First-principles data

hexagonal tantalum disilicide by r²SCAN-L -> a-axis lattice constant 4.795 angstrom, unit-cell edge length c 6.562 angstrom; vs measured: a = 4.77, c = 6.55 Å
Be3Al2Si6O18 (P6/mcc) by r²SCANh -> a-axis lattice constant 9.194 angstrom, unit-cell edge length c 9.193 angstrom; vs measured: a = 9.212, c = 9.187 Å (beryl, single crystal, anhydrous, synthetic, X-ray diffraction)
β-ferrous sulphate by vdW-DF3-opt2 -> a-axis lattice constant 8.732 angstrom, b 6.732 angstrom, unit-cell edge length c 4.801 angstrom; vs measured: a = 8.704, b = 6.801, c = 4.787 Å (293 K, diffraction, on the paper's own axes)
ReSi (P213) by revTPSS -> a-axis lattice constant 4.749 angstrom; vs measured: a = 4.775 Å (FeSi type)